Within r²SCAN, monoclinic Ta4Ru5Ag in C2/m is found to have a mean atomic volume of 15.7 Å^3/atom.
rhombohedral Ag2Zn3In3 in R32 was studied in HSE06, where its mean atomic volume equals 19.5 Å^3/atom.
Within PET-MAD-S 1.6 (machine-learned potential), cubic Ir2HgGa in Fm-3m is found to have a mean atomic volume of 15.6 Å^3/atom.
Within rev-vdW-DF2, rhombohedral InB4P3N2 in R3m is found to have a mean atomic volume of 11.3 Å^3/atom.
Within MS1, monoclinic Ba2MnB2O6 in C2/m (spins ferromagnetic) is found to have a mean atomic volume of 13.2 Å^3/atom.
Within PBEsol, hexagonal Y3FeIn5 in P-62m (remark: not the ground state) is found to have a mean atomic volume of 23.0 Å^3/atom.
Cs2ScAgH6 in Fm-3m was studied in PET-MAD-S 1.6 (machine-learned potential), where its mean atomic volume equals 16.4 Å^3/atom.
Within PBEsol, rhombohedral Ti2PtAl3 in R-3m is found to have a mean atomic volume of 15.4 Å^3/atom.
Within PBEsol, LaFeIrSi2 in C2 is found to have a mean atomic volume of 16.5 Å^3/atom.
Within PBEsol, tetragonal iron arsenide in I41md is found to have a mean atomic volume of 13.6 Å^3/atom. When FeAs (Pnma) is measured, the volume is 13.81 Å³/atom (diffraction).
Within WC, trigonal Li2CdSTe in P3m1 (+4.5% biaxial strain in the (0001) plane) is found to have a mean atomic volume of 22.9 Å^3/atom.
Within N12, Mg2LaTaO6 in R-3 (+1% uniaxial strain along [11-20]) is found to have a mean atomic volume of 12.6 Å^3/atom.
orthorhombic Rb4Mg2SnSi in Amm2 was studied in mBEEF, where its mean atomic volume equals 41.2 Å^3/atom.
GdCoPb5 in P4/mmm was studied in PET-OMat-S (machine-learned potential), where its mean atomic volume equals 27.0 Å^3/atom.
Within rMS-RPBEl, YRh2P2 in P4/nmm is found to have a mean atomic volume of 15.9 Å^3/atom.
GaLuO3 in R3m was studied in MACE-MPA-0 (machine-learned potential), where its mean atomic volume equals 13.0 Å^3/atom.
rhombohedral SrHfSb2 in R-3m was studied in MACE-MPA-0 (machine-learned potential), where its mean atomic volume equals 30.3 Å^3/atom.
rhombohedral HfZrVS6 in R3 was studied in rev-vdW-DF2, where its mean atomic volume equals 20.4 Å^3/atom.
Within SevenNet-l3i5 (machine-learned potential), rhombohedral magnesium metastannate in R32 is found to have a mean atomic volume of 11.7 Å^3/atom.
Within PBEsol, cubic CrAg3 in Pm-3m is found to have a mean atomic volume of 16.5 Å^3/atom.
Within HSE06, Cu2CdSiS3Te in Cm is found to have a mean atomic volume of 21.5 Å^3/atom.
tetragonal scandium niobate in I41/amd was studied in SCAN, where its mean atomic volume equals 12.9 Å^3/atom.
orthorhombic In3Ga5Sb5As3 in Pmm2 was studied in r²SCAN, where its mean atomic volume equals 28.8 Å^3/atom.
Within r²SCAN, rock-salt SnP in Fm-3m is found to have a mean atomic volume of 21.4 Å^3/atom.
Within HSE06, orthorhombic HfVW2N2 in Amm2 is found to have a mean atomic volume of 12.4 Å^3/atom.
Within r²SCAN, rhombohedral MgTi3Fe4 in R-3m (remark: doubtful) is found to have a mean atomic volume of 14.2 Å^3/atom.
Within r²SCAN, rhombohedral Co2CuAl4 in R-3m is found to have a mean atomic volume of 12.9 Å^3/atom.
tetragonal Ag5Pt2 in I4/mmm was studied in PBEsol, where its mean atomic volume equals 16.1 Å^3/atom.
Within HSE06, rhombohedral In4Al3P5As2 in R3m (+2% uniaxial strain along [11-20]) is found to have a mean atomic volume of 24.3 Å^3/atom.
Within HSE06, SrMnTeO6 in P312 is found to have a mean atomic volume of 13.4 Å^3/atom.
Within r²SCAN, monoclinic Cr3Te2Se2 in C2/m is found to have a mean atomic volume of 22.9 Å^3/atom.
trigonal CoPt2Cu2 in P-3m1 (+1.2% uniaxial strain along [0001]) was studied in r²SCAN, where its mean atomic volume equals 13.3 Å^3/atom.